Simulation summary

compound  symmetry  system  method  remark  result  measured
NaSrFe2O6  Fm-3m, no. 225  -  r2SCAN  -  largest site-resolved magnetic moment 2.94 Bohr magnetons; volume magnetization μ_0M 0.86 T; unsigned degree of spin polarisation at E_F 47 %  -
GaIrSe  P21/c, no. 14  non-spin-polarized  r²SCAN+rVV10  -  D_calc 10.86 g/cm³; cohesive energy of the solid 4.85 eV/atom  -
Cs2Sn(OH)6  R-3, no. 148  -  r²SCAN+rVV10  -  mean atomic volume 12.5 A^3/atom  -
double perovskite Ba2CaMoO6  -  -  PBE  -  D_calc 5.58 g/cm³; E_compound − E_competing phases -47 meV per atom; cohesive energy of the solid 5.76 eV/atom  -
Ni15Al4Sb  P4/mmm  -  r2SCAN  the magnetic order is undecided  net magnetic moment μ 0.00 μB per atom  -
ordered Rb1.5K0.5Se  P21/m, no. 11  -  r²SCAN+rVV10  -  D_calc 3.45 g/cm³; E_compound − E_competing phases 0 meV per atom; cohesive energy of the solid 2.75 eV/atom  -
CsLi2NbS4  I-42m  -  HSE06  -  calculated E_g 3.00 eV  -
CuFeF5  C2/c, no. 15  -  PBE  -  largest site-resolved magnetic moment 3.81 Bohr magnetons  -
GdY3S3  Pm-3m, no. 221  -  r2SCAN  -  D_calc 5.19 g/cm³; E_compound − E_competing phases 44 meV per atom; cohesive energy of the solid 5.50 eV/atom; density of states at the Fermi level 0.36 per eV per atom  -
Fe2O3  Pnma, no. 62  -  PBE  -  net magnetic moment μ 0.00 μB per atom  Fe2O3 (γ (maghemite), cubic): saturation moment per atom 0.48 μB
FeThBr6  P1, no. 1  -  r²SCAN+U+rVV10  the magnetic order is undecided  net magnetic moment μ 0.00 μB per atom  -
Rb2RaF4  Pbam, no. 55  -  r2SCAN  -  D_calc 5.01 g/cm³; E_compound − E_competing phases 56 meV per atom; cohesive energy of the solid 4.25 eV/atom  -
quadruple perovskite CaMn3V4O12  -  -  r2SCAN  -  largest site-resolved magnetic moment 3.54 Bohr magnetons; volume magnetization μ_0M 1.10 T; unsigned degree of spin polarisation at E_F 100 %; ferromagnetic stabilization energy relative to the lowest competing magnetic order 15 meV per magnetic atom  -
beta-KBH4  -  -  r2SCAN  -  average E_des (full H2 desorption) 1.32 eV per molecule; total mass fraction releasable as H2 7.47 %  -
quadruple perovskite CaCu3Fe4O12  Im-3  -  r2SCAN  -  D_calc 5.66 g/cm³; E_compound − E_competing phases -11 meV per atom; cohesive energy of the solid 4.78 eV/atom; density of states at the Fermi level 0.14 per eV per atom  -
orthorhombic HoAlO3  -  -  HSE06  -  mean atomic volume 10.0 A^3/atom  volume 10.17 Å³/atom (diffraction)